We ran PBE0 on NaAlAsH in P63mc (at 9 GPa) and found that its calculated lowest direct band-gap energy E_dir is 4.341 eV.

When defect stannite Ga2ZnSe4 in I-42m is calculated with HSE06, the calculated lowest direct band-gap energy E_dir is 2.098 eV. As measured, Ga2ZnSe4 (I-42m) has a band gap of 2.32 eV (defective stannite, single crystal, 298 K, optical absorption).

When L10 CoPt in P4/mmm (-2.4% uniaxial strain along [110]) is calculated with r2SCAN, the density of states within about 0.2 eV of the Fermi energy is 0.769 states/eV per atom, the mean magnitude of the group velocity on the Fermi surface is 4.827 10⁵ m/s, the spin polarization near the Fermi level is -63.41 %, the maximum spin magnetic moment on a single atom is 2.207 μB, the energy difference ΔE with respect to the unstrained lattice is 2.256 meV/atom and the uniaxial stress (tension positive) is -0.458 GPa. In the lab, CoPt (P4/mmm) shows an ordered moment of 1.7 μB (for Co, on a powder).

When PtSeS in P2/m is calculated with HSE12s, the calculated VBM–CBM gap is 0.92 eV.

When L12 Rh3Ti (-3% uniaxial strain along [111]) is calculated with PET-MAD-S 1.6 (machine-learned potential), the lowest zone-center optical phonon frequency (negative if imaginary) is 161.1 cm^-1.

We ran LDA on RbN3 in P4/mmm and found that its E_f is -0.37 eV/atom. When RbN3 (I4/mcm) is measured, the formation enthalpy is -0.29 kJ/mol.

We ran PET-OMat-S (machine-learned potential) on AgMg2GaTe4 in I-42m (remark: without LO-TO splitting) and found that its top zone-centre optical mode is 250 cm^-1.

When Ruddlesden-Popper SnBa2O4 in I4/mmm is calculated with AM05, the average high-frequency dielectric constant is 4.264, the static refractive index n(0) averaged over directions is 2.065 and the birefringence (ne − no) is 0.029.